Calculated properties

TiSiC₂ (#160) was studied in DFT (PBEsol) (remark: without LO-TO splitting), where its maximum zone-center phonon frequency (no LO-TO splitting) equals 753 cm⁻¹. When PbS0.5Se0.5 (alloy, Fm-3m) is measured, the band gap is 0.33 eV (300 K). Within HSE06 hybrid DFT, ordered PbS₀.₅Se₀.₅ (#123) is found to have a theoretical minimum direct energy gap of 0.808 eV. Within MACE-MPA-0 (machine-learned potential), Sc2ZrN2S2 (P-6m2) (on the lattice of In2ZrN2S2) is found to have a lowest zone-center optical phonon frequency (negative if imaginary) of -152.6 cm⁻¹. Within DFT (PBE), a freestanding sheet of ordered MoS₀.₅Se₁.₅ (uniaxially strained by +1.6% along a shortest lattice vector) is found to have an elastic strain energy of 2.491 meV per atom and a 2D uniaxial stress σ (positive in tension) of 1.613 N/m. Experimentally, CrN (Fm-3m) has a Young's modulus of 400 GPa (298 K) and a Poisson's ratio of 0.22 (film). Experimentally, CrN (orthorhombic, Pnma) has an ordered moment of 2.4 μB (for Cr). Within r2SCAN meta-GGA, CrN (#139) is found to have a N(E) within ~0.4 eV of EF of 0.121 states/eV per atom, a polycrystalline shear modulus in the Voigt-Reuss-Hill approximation of 192.7 GPa, a polycrystalline Young's modulus (Hill) of 467.1 GPa, a maximum spin magnetic moment on a single atom of 2.307 μ_B, a Poisson's ratio (Voigt–Reuss–Hill average) of 0.212 and an aggregate compressional wave velocity VP of 9.278 km/s. NaPSe₂ (#12) was studied in r2SCAN meta-GGA, where its formation energy from the elements equals -0.58 eV atom⁻¹. Si4GeSn3 (Cmm2) (-0.8% biaxial strain in the (001) plane) was studied in revTPSS, where its volume per atom equals 25.3 Å³ per atom. Within r2SCAN meta-GGA, BiF₃ (#221) is found to have a harmonic mean of the directional hole effective masses of 0.283 m_e, a polycrystalline shear modulus in the Voigt-Reuss-Hill approximation of 24.86 GPa, a polycrystalline Young's modulus (Hill) of 67.26 GPa, an elastic constant C11 of 195.8 GPa and an elastic constant C12 of 16.26 GPa. Within PET-OMat-S (machine-learned potential), Hf₃NbN₄ (#12) (-2.4% equibiaxial strain in (010)) is found to have an elastic strain energy of 20.53 meV per atom and a mean biaxial stress (tension positive) of -12.31 GPa. WMoS₂Se₂ (#8) (+1.5% equibiaxial strain in (100)) was studied in DFT-LDA, where its harmonic mean of the directional hole effective masses equals 0.713 m_e. hcp La (P63/mmc) was studied in DFT (PBE), where its lowest zone-center optical phonon frequency (negative if imaginary) equals 34.42 cm⁻¹. Within PET-OMat-S (machine-learned potential), Sn2C3Si3 (Cm) is found to have a bulk modulus B of 117 GPa. ordered Sn₀.₂₅Si₀.₂₅Ge₀.₅ (#156) (+1.5% uniaxial strain parallel to [11̄00]) was studied in MACE-MPA-0 (machine-learned potential), where its elastic strain energy equals 1.257 meV per atom and its longitudinal stress in uniaxial tension (+) or compression (−) equals 1.051 GPa. Within PBE+D3, Ga₆NSb₅ (#8) is found to have a volume per atom of 26.1 Å³ per atom. ScCu2GaO4 (P-3m1) (+1.6% uniaxial strain along [0001]) was studied in PBE+U, where its elastic strain energy equals 3.083 meV per atom and its longitudinal stress in uniaxial tension (+) or compression (−) equals 5.214 GPa. LiBiCl₆ (#148) (+1% uniaxial strain parallel to [0001]) was studied in PET-OMat-S (machine-learned potential), where its volume per atom equals 27.1 Å³ per atom.